## W4MoC5 in Cm
PBEsol results
D(E) averaged from about 0.2 eV below to about 0.2 eV above EF: 0.162 states/eV per atom

## ZnHgSTe in P3m1, no. 156, (0001) biaxial strain, ε = -0.75%
PBEsol results
cell volume per atom: 26.4 Å^3/atom

## Tl3PBr6 in Fm-3m
vdW-DF-cx results
heat of formation: -0.94 eV atom⁻¹

## AlGa3N4 in R-3m, no. 166
r2SCAN results
calculated electronic band gap: 1.94 eV
measured: AlGa3N4 (alloy, P63mc): band gap 3.95 eV (film, 106 nm, 300 K, spectroscopic ellipsometry)

## MoWO6, 2D form, biaxial in-plane strain ε = -0.8%
HSE06@PBE results
remark: doubtful
conduction band minimum below the vacuum level: 6.52 eV

## TaNbO5 in P2/m, at 20 GPa
MACE-MPA-0 (machine-learned potential) results
cell volume per atom: 11.6 Å^3/atom

## ZnS in P63mc, +1.6% biaxial strain in the (0001) plane
HSE06@PBE results
calculated direct band gap: 3.204 eV
measured: unstrained ZnS (sphalerite, F-43m): band gap 3.6 eV

## Bi2Te3 in R-3m, no. 166
PET-MAD-S 1.6+D3(BJ) (machine-learned potential) results
G_VRH: 15.73 GPa
modulus of elasticity (Hill average): 39.79 GPa
C11: 56.44 GPa
C12: 16.78 GPa
C13: 19.09 GPa
C33: 36.05 GPa
measured: shear modulus 18 GPa (polycrystal, 300 K, resonant ultrasound), Young's modulus 32.4 GPa (single crystal, bulk, nanoindentation), C11 68.5 GPa (280 K, ultrasound), C12 21.8 GPa (280 K, ultrasound), C13 27.04 GPa (single crystal, 300 K, sound velocity), C33 52 GPa (Brillouin scattering near the c axis)

## monoclinic NiP2, (100) biaxial strain, ε = -1.6%
LDA results
cell volume per atom: 13.6 Å^3/atom
measured: unstrained NiP2 (C2/c): volume 14.50 Å³/atom (diffraction)

## Hg5S4Se in I-4m2, no. 119
PET-MAD-S 1.6 (machine-learned potential) results
remark: without LO-TO splitting
highest optical phonon frequency at Γ: 250 cm⁻¹

## CdInAlO4 in R3m, -0.75% biaxial strain in the (0001) plane
LDA results
mh* (harmonic average over directions): 2.350 m₀
elastic strain energy: 1.013 meV/atom
mean in-plane stress σ∥ (positive = tensile): -1.833 GPa

## GaIn2ScO6 in R3, no. 146
PBEsol results
mh* (harmonic average over directions): 1.996 m₀
G_VRH: 71.59 GPa
modulus of elasticity (Hill average): 190.2 GPa
C11: 311.3 GPa
C12: 162.4 GPa

## RuO2 in P42/mnm, at 9 GPa
PET-OMat-S (machine-learned potential) results
remark: without LO-TO splitting
highest optical phonon frequency at Γ: 725 cm⁻¹
measured: RuO2 (rutile, P42/mnm) at ambient pressure: highest zone-centre phonon 715 cm⁻¹ (B2g, highest of Raman-active modes only, Raman scattering)

## Al8As7Sb in Pm, no. 6
r2SCAN results
cell parameter a: 9.671 Å
lattice constant b: 4.048 Å
length of lattice vector c: 9.671 Å
density: 3.785 g/cm3
average distance from each atom to its closest neighbor: 2.468 Å
lattice parameter β (conventional cell): 92.90 deg

## TaCu3As2I2 in Cmm2, no. 35, (010) biaxial strain, ε = -1.5%
PW91 results
mh* (harmonic average over directions): 0.491 m₀
elastic strain energy: 2.426 meV/atom
mean in-plane stress σ∥ (positive = tensile): -1.071 GPa

## Ru5PdGe2Si in Amm2
PBE results
cell volume per atom: 14.6 Å^3/atom

## Na in Im-3m, no. 229
r2SCAN results
bulk modulus K: 8 GPa
measured: bulk modulus 6.42 GPa

## PdPtSi2 in Pmc2_1, no. 26
PBE results
density: 9.758 g/cm3
average distance from each atom to its closest neighbor: 2.447 Å

## ZnSiN2 in P-6m2, at 6 GPa
LDA results
cell volume per atom: 10.7 Å^3/atom

## 2H-SnS2 in P-3m1, no. 164
LDA results
calculated direct band gap: 1.608 eV
measured: smallest direct gap 2.88 eV (CdI2 type, single crystal, forbidden direct transitions, optical absorption)

## beta-TeO3
PBE results
frequency of the lowest Γ-point optical mode (negative values denote imaginary frequencies): 193.8 cm⁻¹

## Fe4S3F5 in Cmcm, no. 63
PBEsol results
remark: not the ground state
heat of formation: -1.14 eV atom⁻¹

## Sn in Fm-3m
PBE+D3(BJ) results
C44: 18.43 GPa

## NiCu in Pmmn, +0.75% biaxial strain in the (001) plane
PBE results
magnetization M: 0.14 μB per atom